AlB2-type TaB2 (P6/mmm, hexagonal), shear strain of +5.4% between the [1-100] and [0001] directions; DFT (r2SCAN); lowest zone-centre optic mode frequency (negative when imaginary): 377.4 cm⁻¹
TaNb3Ru4Sb4 (P-43m, cubic); DFT (PBEsol); K0: 188 GPa
half-Heusler ScNiSb (F-43m), +1% biaxial strain in the (111) plane, other dimensions held; GW (G₀W₀@PBEsol); theoretical Eg: 0.6 eV [experimental value: unstrained ScNiSb (F-43m): band gap 0.38 eV (Arrhenius fit of resistivity)]
K2NiF4-type Ba2SnO4; DFT (PBEsol); theoretical lowest direct bandgap: 3.127 eV